First-principles data

| Crystal | Symmetry | Theory | Atomic volume [A^3/atom] | experiment |
|---|---|---|---|---|
| Ca₂PtNi₃ | R3̄m, #166 | r2SCAN+SOC | 16 | - |
| Mg₄NiRh | Cmmm, #65 | HISS | 17 | - |
| ZnS | P3m1, #156 | r2SCAN+D3(BJ)-ATM | 19 | ZnS (8-layer polytype, P63mc): volume = 19.71 Å³/atom (diffraction) |
| Ba₂LaBiO₆ | R3̄, #148 | DFT-r2SCAN | 17 | - |
| SnS₂ | Pna2₁, #33 | DFT-r2SCAN | 29 | - |
| Pt₂Cu₂AsPS₄ | Cm, #8 | r2SCAN+SOC | 17 | - |
| BeZn₄S₅ | R3m, #160 | DFT-r2SCAN | 19 | - |
| CdHg5S4Se2 | P1 | rVV10 | 26 | - |
| ZrHfS₃Te | P3m1, #156 | rVV10 | 25 | - |
| Ga₂O₃ | R3̄, #148 | PET-OMAD-S+D3(BJ) (machine-learned potential) | 10 | Ga2O3 (C2/m): volume = 10.44 Å³/atom (273 K, diffraction) |
| MnSb₂ | I4/mcm, #140 | MACE-MPA-0 (machine-learned potential) | 21 | - |
| HgCd₂STe₂ | Cm, #8 | DFT (LDA) | 30 | - |